Computed values

α-quartz GeO2 in P3_221, no. 154 was studied in rigid-ion Morse (force field), where its atomic volume equals 17 Å3/atom. Measurements on it find a volume of 13.53 Å³/atom (diffraction).
Within PET-MAD-S 1.6 (machine-learned potential), CaCd3Si in P4/nmm, no. 129 is found to have an atomic volume of 23 Å3/atom.
Within EAM (force field), NiCuAl in P3m1, no. 156 (remark: doubtful: it relaxed to a cell whose proportions differ from the given one's by over 8%) is found to have an atomic volume of 13 Å3/atom.
Within LDA, NiAs-type SnCu is found to have an atomic volume of 18 Å3/atom. Measurements on it find a volume of 19.33 Å³/atom (diffraction).